Simulation summary

ordered Zr0.5Ti0.5VN2 (space group No. 10), +2.4% biaxial strain in the (001) plane
functional: r²SCAN
remark: doubtful
N(E) within ~0.2 eV of EF: 0.562 states/eV per atom
E(ε) − E(0): 17.51 meV per atom
average in-plane stress (tensile positive): 11.96 GPa

Ge2SiC (space group No. 187), at 0.5 GPa
functional: rev-vdW-DF2
remark: without LO-TO splitting
ω_max(Γ): 488 1/cm

Co2PAs (space group Pmc21), -2.4% biaxial strain in the (001) plane
functional: GGA-PBEsol
N(E) within ~0.2 eV of EF: 0.474 states/eV per atom
average in-plane stress (tensile positive): -7.772 GPa

tantalum carbide (space group No. 187), on the lattice of TaN
functional: optB88-vdW
N(E) within ~0.2 eV of EF: 0.743 states/eV per atom
⟨vF⟩: 4.065 10⁵ m/s

AgCuAl2 (space group Pmm2)
functional: PW91
N(E) within ~0.2 eV of EF: 0.244 states/eV per atom
⟨vF⟩: 8.482 10⁵ m/s

tetragonal strontium hafnate (space group No. 140), +1.5% uniaxial strain along [100]
functional: HSE06@PBE
theoretical energy gap: 5.74 eV
experiment: unstrained SrHfO3 (cubic perovskite, Pm-3m): band gap 6.1 eV

RuMoN2 (space group No. 123)
functional: LDA
atomic volume: 9.6 A^3/atom

Sr2BiNbO6 (space group No. 123)
functional: LAK
atomic volume: 15.7 A^3/atom

ordered Ge0.25Si0.75O2 (space group No. 5), -1.5% uniaxial strain along [010]
functional: PET-MAD-S 1.6 (machine-learned potential)
atomic volume: 14.2 A^3/atom

SnSi2Ge3 (space group I-4m2)
functional: LDA
bulk modulus K: 75 GPa

Si3Ge3N8 (space group R3)
functional: SevenNet-0 (machine-learned potential)
remark: without LO-TO splitting
ω_max(Γ): 872 1/cm

Ga3Al3As5Sb (space group No. 156), +1% biaxial strain in the (0001) plane
functional: GGA-PBEsol
unit-cell parameter a: 4.104 Å
c-axis length: 19.80 Å
mass density: 4.521 g/cm3
mean nearest-neighbour (NN) spacing: 2.470 Å
minimum distance from Al to its nearest neighbors: 2.461 Å
distance from Al to its farthest first-shell neighbor: 2.493 Å

IrCo (space group No. 166), -0.8% biaxial strain in the (0001) plane
functional: PET-OMat-S (machine-learned potential)
E(ε) − E(0): 2.704 meV per atom
average in-plane stress (tensile positive): -4.238 GPa

TaAs2 (space group I4/mmm)
functional: PBE+D3(BJ)
mass density: 11.23 g/cm3
mean nearest-neighbour (NN) spacing: 2.762 Å
unit-cell parameter a: 3.394 Å
c-axis length: 8.493 Å
Ta-site bond length averaged over the 8 nearest neighbours: 2.768 Å
experiment: TaAs2 (NbAs2 type, C2/m): density 10.34 g/cm³ (X-ray density, X-ray diffraction)

tetragonal SZO (space group No. 140)
functional: LDA
theoretical energy gap: 3.55 eV

ordered Mg0.6Cd0.2Hg0.2S0.2Se0.8 (space group No. 6)
functional: GGA-PBEsol
unit-cell parameter a: 7.291 Å
unit cell dimension b: 4.226 Å
c-axis length: 17.27 Å
mass density: 4.623 g/cm3
mean nearest-neighbour (NN) spacing: 2.549 Å
∠(a, c) of the conventional cell: 97.91 deg

ordered Ga0.5Al0.5P0.5Sb0.5 (space group No. 25)
functional: GGA-PBE
remark: without LO-TO splitting
ω_max(Γ): 378 1/cm

ordered Hf0.25Zr0.25Ti0.5O2 (space group No. 12)
functional: GGA-PBE
atomic volume: 11.8 A^3/atom

cubic Laves phase HfNi2
functional: optB88-vdW
ΔEf: -0.49 eV atom⁻¹

MgPb2S2Se (space group No. 44)
functional: GGA-PBEsol
distance from Mg to its farthest first-shell neighbor: 2.939 Å

ReSSe (space group No. 186)
functional: optB88-vdW
ΔEf: -0.26 eV atom⁻¹

NiCoSi4 (space group R-3m), at 1.5 GPa
functional: LDA
N(E) within ~0.2 eV of EF: 0.180 states/eV per atom

ordered Mg0.5Zn0.5O (space group No. 156)
functional: GGA-PBE
softest optical mode frequency at q = 0 (negative if unstable): 129.2 1/cm

Ba2TiSnO6 (space group No. 123), +0.8% biaxial strain in the (100) plane
functional: rigid-ion Morse (force field)
atomic volume: 13.6 A^3/atom

TiTaWSi6 (space group P2), +1.5% uniaxial strain along [001]
functional: PET-OMat-S (machine-learned potential)
E(ε) − E(0): 3.143 meV per atom
stress along the uniaxial loading direction (positive for tension): 4.658 GPa

Cu (space group Fm-3m)
functional: GFN1-xTB (tight binding)
Hill-averaged shear modulus GH: 19.03 GPa
VRH-averaged elastic modulus E: 52.45 GPa
C11: 87.65 GPa
C12: 64.14 GPa
C44: 26.27 GPa
Poisson's ratio (Voigt–Reuss–Hill average): 0.379
experiment: shear modulus 44 GPa (fcc), Young's modulus 130 GPa (soft), C11 168.4 GPa (single crystal, 300 K), C12 121.4 GPa (single crystal, 300 K), C44 75.4 GPa (single crystal, 298 K, adiabatic), Poisson's ratio 0.35 (fcc, 293 K)

zinc-blende InSb (space group F-43m)
functional: GGA-PBEsol
Hill-averaged shear modulus GH: 20.68 GPa
VRH-averaged elastic modulus E: 53.38 GPa
C11: 60.97 GPa
C12: 33.34 GPa
C44: 27.09 GPa
Poisson's ratio (Voigt–Reuss–Hill average): 0.291
experiment: shear modulus 24.2 GPa (zincblende, isotropic polycrystal average), Young's modulus 61.9 GPa (zincblende, isotropic polycrystal average), C11 67 GPa (zincblende, single crystal, 298 K, adiabatic), C12 37.35 GPa (zincblende, 298 K), C44 30.2 GPa (single crystal, 300 K), Poisson's ratio 0.27 (sphalerite)

Pb3CdTe4 (space group No. 74)
functional: r²SCAN
atomic volume: 33.4 A^3/atom

ZrTiNbN3 (space group No. 44), -2.4% biaxial strain in the (001) plane
functional: GGA-PBEsol
unit-cell parameter a: 3.017 Å
unit cell dimension b: 4.288 Å
c-axis length: 9.517 Å
mass density: 7.392 g/cm3
mean nearest-neighbour (NN) spacing: 2.127 Å
minimum distance from Ti to its nearest neighbors: 2.088 Å

BePbN2 (space group No. 187)
functional: PBE+D3(BJ)
theoretical energy gap: 0.00 eV

ZrNbN2 (space group No. 156)
functional: optB86b-vdW
N(E) within ~0.4 eV of EF: 0.414 states/eV per atom

ordered Sn0.5Si1.5GeC (space group No. 35), at 7.5 GPa
functional: PW91
theoretical energy gap: 0.00 eV